Computed values

The (100) surface of Au2In2Bi (Cmc21) (8.6 Å film) was studied in N12, where its DOS within ~0.2 eV of EF equals 0.415 states/eV per atom.

Within HISS+SOC, the (11-20) surface of Cd4S4TeZn (R3m) (slab thickness = 4.1 Å) is found to have a calculated lowest direct band-gap energy E_dir of 3.435 eV.

A thin film exposing the (100) face of As5Sc4Ti (~8 Å thick ({310} of the parent cubic lattice)) was studied in PBEsol+DMFT, where its largest persistent d-electron local moment in the paramagnet equals 0.222 μB, its largest equal-time local magnetic moment of any d shell equals 1.592 μB and its quasiparticle mass enhancement 1/Z equals 1.114.

Within HISS+SOC, the (100) surface of GaGe2Ni2 (Pmmn) (slab thickness = 6.0 Å) is found to have a WF of 4.93 eV.

Within r2SCAN+D3(BJ), Va_Ir^{×} in GaIrO4 (I4_1md) (24-site supercell) is found to have a DOS within ~0.4 eV of EF of 0.518 states/eV per atom.

The (10-10) surface of Ca3Ge2In3Ir (P-62m) (slab thickness = 12.6 Å) was studied in r2SCAN, where its average nearest-neighbor distance ⟨dNN⟩ equals 2.862 Å, its slab thickness between the outermost nuclei equals 11.50 Å and its shortest interatomic distance equals 2.763 Å.

The (100) surface of IrTi4Zr (C2/m) (slab thickness = 4.0 Å) was studied in r2SCAN, where its WF equals 3.76 eV.

V3Al2C (P4132) was studied in PET-MAD-S 1.6 (machine-learned potential), where its K0 equals 174 GPa.

Within HSE06, Co substituting for Pt in L12 Fe3Pt (Pm-3m) (1 in 8) is found to have a DOS within ~0.4 eV of EF of 0.398 states/eV per atom, a spin polarization near the Fermi level of -55.53 %, a net spin magnetisation per cell of 79.25 μB and a highest spin magnetic moment among all atomic sites of 3.297 μB.

In the lab, Ba2IrO4 (I4/mmm) shows a = 4.03, c = 13.333 Å (K2NiF4-type layered perovskite, tetragonal). Within r2SCAN, Ba2IrO4 (I4/mmm) is found to have a cell parameter a of 4.010 Å and a unit-cell edge length c of 13.35 Å.

The (101) surface of Ba5CaMg4 (P4/mmm) (slab thickness = 8.4 Å) was studied in HSE06, where its calculated bandgap equals 0.00 eV.

Within r2SCAN, Va_Ni^{×} in LaNNiSi (P4/nmm) (32-atom cell, chemical potentials of the pure elements) is found to have an E_f of 2.15 eV.

Se_Br (4-fold site) in Br3Cs (Pnma) (1 of 24 replaced) was studied in HSE06, where its calculated largest gap near EF equals 1.880 eV, its calculated ε(lowest unoccupied) − ε(highest occupied) equals 1.880 eV, its net spin magnetisation per cell equals 1 μB and its highest spin magnetic moment among all atomic sites equals 0.434 μB.

Within PBEsol, Va_Ge^{×} (site 2 of 3) in Ge3Sb2Se3Te3 (P1) (33-site supercell) is found to have a DOS within ~0.4 eV of EF of 0.270 states/eV per atom.

La substituting for Y in YZnIn2 (P4/mmm) (1 in 8) was studied in PBEsol, where its DOS within ~0.4 eV of EF equals 0.385 states/eV per atom.

Br2Cl4Rb2Ru (I4/mmm) was studied in LDA, where its net spin moment equals 0.22 μB per atom.